Simulation summary

compound; space group; system; method; remark; result; measured
Au2GaAl2; Cmc21; -; PBEsol; -; formation energy from the elements -0.26 eV per atom; -
Ba2PtCuSb2; P-6m2; -1.5% biaxial strain in the (0001) plane; LDA; -; average DOS within approximately ±0.2 eV of the Fermi level 0.403 states/eV per atom; -
beta-HgS; F-43m, #216; ε_biax = +1.5% in the (001) plane; Stillinger-Weber (force field); -; average volume per atom 25.4 Å^3/atom; unstrained HgS (F-43m): volume 25.05 Å³/atom (diffraction)
C4H8N2S2; C2/c, #15; P = 4 GPa; r²SCAN+D3(BJ); -; conduction-band effective mass 1.70 m_e; -
ordered Sn0.5Ge0.5Se; Pm, #6; [010] axis strained uniaxially by -1.5%; r²SCAN+rVV10; -; conduction-band effective mass 0.36 m_e; -
SrO2; Pnma; at 10 GPa; r2SCAN; -; average volume per atom 12.8 Å^3/atom; SrO2 (I4/mmm) at ambient pressure: volume 13.76 Å³/atom (diffraction)
HfTe4W; Cm, #8; using the WVTe4 cell parameters; HSE03; -; average DOS within approximately ±0.2 eV of the Fermi level 0.489 states/eV per atom; -
F3NO4Sn3; R3, #146; -; HSE06; -; formation energy from the elements -1.30 eV per atom; -
O4TeTl2; I4/mmm, #139; -; SevenNet-0 (machine-learned potential); doubtful: it relaxed to a cell whose proportions differ from the given one's by over 8%; formation energy from the elements -0.90 eV per atom; -
monoclinic NbTe2; -; ε_biax = -1% in the (100) plane; PET-OMat-S (machine-learned potential); -; average volume per atom 26.9 Å^3/atom; unstrained NbTe2 (C2/m): volume 26.20 Å³/atom (diffraction)
C2H6Hg2O6S2; C2/c, #15; P = 6 GPa; LDA; doubtful; directionally averaged hole effective mass (harmonic mean) 1.810 m_e; -
Al3Fe2Pt; P4/mmm, #123; [100] axis strained uniaxially by -1%; r2SCAN; doubtful: the k-mesh, or the interpolation on it, may be too coarse; mean ε_trans 0.552 %; -